Calculated properties

| crystal | symmetry | method | remark | result | lab value |
|---|---|---|---|---|---|
| CsKHCl | P4mm | DFT-PBEsol | without LO-TO splitting | highest-frequency Γ mode without LO–TO splitting 535 cm-1 | - |
| ZnO | P63/mmc | PBE+D3(BJ) | - | mean atomic volume 14.3 Å^3/atom | ZnO (P63mc): volume 11.80 Å³/atom (diffraction) |